Within PBE, PbSnSe2 (Pmm2) (remark: without LO-TO splitting) is found to have a highest Γ-point phonon frequency of 91 cm-1.
BaSi2 (P6/mmm) (under an applied pressure of 1 GPa) was studied in SevenNet-0 (machine-learned potential) (remark: without LO-TO splitting), where its highest Γ-point phonon frequency equals 257 cm-1. Measurements on BaSi2 (orthorhombic, Pnma) find a highest zone-centre phonon of 486 cm⁻¹ (film, Raman microscopy).
SrTi2HfO6 (P4/mmm) was studied in SevenNet-0 (machine-learned potential) (remark: without LO-TO splitting), where its highest Γ-point phonon frequency equals 766 cm-1.
A sheet of InI3 was studied in PBE (remark: without LO-TO splitting), where its highest Γ-point phonon frequency equals 168 cm-1.